First-principles data

Crystal; Space group; Functional; Computed smallest direct gap [eV]; expt.
ordered Ga₀.₆Al₀.₄N; Imm2; DD-RSH-CAM; 4.431; Ga0.6Al0.4N (alloy, wurtzite, P63mc): band gap 4.22 eV (film, 295 K, optical transmission)